DFT results

PET-OMat-S (machine-learned potential) predicts that trigonal Pd4Au3Ag2In3 (P-3m1) has a cell volume per atom of 17.8 A^3/atom.

Buckingham (force field) predicts that titanium dioxide(B) (C2/m) has a cell volume per atom of 11.9 A^3/atom. Experimentally, TiO2 (P42/mnm) has a volume of 10.41 Å³/atom (diffraction).

PET-OMAD-S (machine-learned potential) gives orthorhombic ZrTaNbN3 (Imm2) (-1.2% (001) biaxial strain) a cell volume per atom of 10.8 A^3/atom.

Stillinger-Weber (force field) gives Hg2Zn5S6Se (R3m) (-2.25% biaxial strain in the (0001) plane) a cell volume per atom of 21.1 A^3/atom.

PET-MAD-S 1.6 (machine-learned potential) predicts that rhombohedral ordered LiTa0.5Nb0.5O3 (R-3) (+2% (0001) biaxial strain) has a cell volume per atom of 10.8 A^3/atom.

PET-OMat-S (machine-learned potential) gives trigonal AgIn (P3m1) (-0.8% strain applied along the [0001] axis) a cell volume per atom of 21.7 A^3/atom.

PET-OMat-S (machine-learned potential) gives ZrTiO4 (P21/m) (at 5 GPa) a cell volume per atom of 10.8 A^3/atom.

DFT-LDA predicts that InGaSe2 (R3m) has a cell volume per atom of 26.0 A^3/atom.

PET-OMat-S (machine-learned potential) gives orthorhombic Sc2YN3 (Immm) a cell volume per atom of 12.6 A^3/atom.

DFT (PBEsol) predicts that berlinite (AlPO4) (P3121) has a cell volume per atom of 13.2 A^3/atom. Experimentally, AlPO4 (P3121) has a volume of 12.86 Å³/atom (diffraction).

PET-MAD-S 1.6 (machine-learned potential) gives orthorhombic InGa2As3 (Imm2) a cell volume per atom of 24.6 A^3/atom.

PET-OMAD-S (machine-learned potential) gives orthorhombic Hf2AlTiC4 (Pmmm) (-0.5% strain applied along the [100] axis) a cell volume per atom of 11.2 A^3/atom.